Calculated properties

- LiH3O2 [C2/m], v_O^0 (4-fold site), supercell of 48 atoms: HSE06+D3 mean radial shift ⟨Δr⟩ of the defect's first neighbours (negative if inward) -0.720 Å, maximum host-atom displacement 0.761 Å
- Ga3PAsSb [P-4m2], Se_As, 1 in every 4 substituted: SevenNet-0 (machine-learned potential) substitution energy -0.33 eV
- geikielite (magnesium titanate) [R-3], (10-11)-oriented surface, 8.3 Å thick film: PBEsol specific surface energy 1.43 J/m²
- Cu2CdSiS4 [Pmn21], Pb substituting for Cu, 1 in 8: HSE06 calculated largest gap near EF 2.114 eV, calculated energy gap between occupied and unoccupied states 0.000 eV; vs measured: undoped Cu2CdSiS4 (wurtz-stannite, Pmn21): band gap = 2.45 eV (300 K, indirect)
- 2H-niobium diselenide [P6_3/mmc]: r2SCAN+D3(BJ) DOS within ~0.4 eV of EF 0.709 states/eV per atom
- Sc2VAsO8 [I-4m2]: r²SCAN cell volume per atom 11.7 Å^3/atom
- Mg3La3PdAu2 [P-62m]: HISS DOS within ~0.2 eV of EF 0.728 states/eV per atom
- lithium ytterbium oxide, (001) thin film, about 7 Å thick, with iron in place of the outermost ytterbium: HSE06 (remark: doubtful) calculated bandgap energy 2.15 eV
- Au3Ag7Sn [P3m1]: r²SCAN cell parameter a 5.761 Å, c-axis lattice parameter 7.196 Å
- Ti2NbRh3 [P4/mmm], neutral Rh-on-Ti antisite, 24-atom cell, from the pure elements: PET-OMat-S (machine-learned potential) defect formation enthalpy ΔHf 0.94 eV
- Y8Si3Te4Se [R-3m], neutral C interstitial, 32-atom cell: r²SCAN DOS within ~0.4 eV of EF 0.277 states/eV per atom
- V4CP2N [P-3m1], N_P^0, supercell of 32 atoms: optB88-vdW DOS within ~0.4 eV of EF 0.647 states/eV per atom
- Li4AgCu [Amm2]: r²SCAN DOS within ~0.4 eV of EF 0.325 states/eV per atom
- orthorhombic cadmium stannate, Cl_O (5-fold site), 1 in every 16 substituted: r²SCAN substitution energy 2.62 eV
- L10 PdCd: r²SCAN cell parameter a 3.039 Å, c-axis lattice parameter 3.686 Å; vs measured: a = 3.028, c = 3.631 Å (diffraction)
- TiTaNb6 [Amm2], Zr substituting for Nb (site 2 of 4), 1 in 24: PET-OMat-S (machine-learned potential) substitution energy 0.34 eV
- Sc2TiNbGe2 [P-4m2], Y_Sc, 1 in every 8 substituted: PBEsol substitution energy 0.18 eV
- NiPtBi2 [P-3m1]: r2SCAN+rVV10 cell volume per atom 20.8 Å^3/atom
- ScPtZn [Cmcm], Pt_i^0, supercell of 36 atoms: r²SCAN maximum host-atom displacement 1.174 Å
- Ga2SeS [P-3m1], isolated sheet, 3-layer: r2SCAN+D3(BJ) (remark: doubtful) E_vac − E_CBM 3.63 eV
- Nb2CSi [P63/mmc], (11-20) surface, 4.8 Å film: PBEsol DOS within ~0.2 eV of EF 0.399 states/eV per atom
- magnesium boron nitride [P4/mmm], v_Mg^0 (4-fold site), supercell of 56 atoms: HISS calculated energy gap between occupied and unoccupied states 0.000 eV, M_tot per cell 2 μB, max. atomic spin moment ms 0.387 μB
- (100)-oriented V4WRu surface [Cmmm], 8.4 Å thick film: MACE-MPA-0 (machine-learned potential) specific surface energy 2.57 J/m²
- (001)-oriented Ba3CaMg surface [Cmcm], 9.3 Å thick film: r²SCAN DOS within ~0.2 eV of EF 1.536 states/eV per atom
- (101)-oriented PtCuGa4 surface [P4/mmm], 6.7 Å thick film: r2SCAN+SOC DOS within ~0.2 eV of EF 0.276 states/eV per atom
- r-TiAl2: HSEsol DOS within ~0.4 eV of EF 0.321 states/eV per atom
- Rh3CoGa4 [P4/mmm], (110) surface, 8.4 Å film: r²SCAN WF 4.80 eV
- (10-10)-oriented Ga2AlAs3 surface [P31m], 18.0 Å thick film: GAM E_vac − E_CBM 3.71 eV
- Rh6BSn4 [P6_3/mmc], v_Sn^0 (site 1 of 3), supercell of 44 atoms: PBEsol DOS within ~0.4 eV of EF 0.455 states/eV per atom
- Ni2In3Sb [Fmm2]: r²SCAN cell volume per atom 18.5 Å^3/atom
- Cs3RbTl2Cl10 [Pmm2]: optB88-vdW (remark: doubtful: it includes the strain energy of another functional's geometry) energy of mixing ΔE_mix (reference states: Cs2TlCl5 and Rb2TlCl5, both in space group I4mm) 0.820 meV atom⁻¹
- In3Ga2As3Sb2 [Imm2]: PET-MAD-S 1.6 (machine-learned potential) (remark: without LO-TO splitting) maximum zone-center phonon frequency (no LO-TO splitting) 243 1/cm